[PBEsol] WO3 [P4/nmm]: volume per atom = 13.9 Å³/atom; vs measured: volume = 13.83 Å³/atom (diffraction)
[r2SCAN+SOC] Ag2Cu7 [Immm], (110) facet, 6.3 Å thick film (remark: doubtful): density of states within about 0.2 eV of the Fermi energy = 0.301 states/eV per atom
[GAM] MgSc5Se6 [C2/m], (010) facet, 17.2 Å thick film (remark: doubtful: it includes the strain energy of another functional's geometry): γ_surf = 0.63 J m-2
[r²SCAN] Sc5Co2Au [Fmmm]: density of states within about 0.4 eV of the Fermi energy = 0.974 states/eV per atom
[r2SCAN+D3(BJ)-ATM] NbS2Br2, sheet: ionisation energy = 5.89 eV
[PBEsol+U] ZnTiNb2O8 [P2]: calculated maximum gap around the Fermi energy = 2.811 eV, calculated occupied-unoccupied gap = 2.811 eV
[r²SCAN] Mn3Si [Pmmn], (100) surface, 8.2 Å film: net magnetization = 1.76 μB per atom
[HSE06] TlHF2, (100) thin film, with a thickness of about 9 Å, orientation given in the ordered crystal's own axes: electron affinity (EA) = 2.82 eV
[PBEsol] double perovskite Ba2NiMoO6 [Fm-3m]: Hill-averaged Poisson ratio = 0.283, longitudinal acoustic velocity (polycrystalline average) = 6.004 km/s, aggregate shear-wave velocity V_S = 3.301 km/s, Debye temperature from elastic constants = 469.5 K
[PBEsol] Pb4Cd2TeSe5 [C2]: heat of formation = -0.47 eV per atom
[PBEsol+U] potassium tetrafluoromanganate(III) [P2_1/c], (010) facet, 7.7 Å thick film: electron affinity (EA) = 3.75 eV
[PBEsol] Mg2LaPd [Cmcm], (110) facet, 11.9 Å thick film: γ_surf = 1.10 J m-2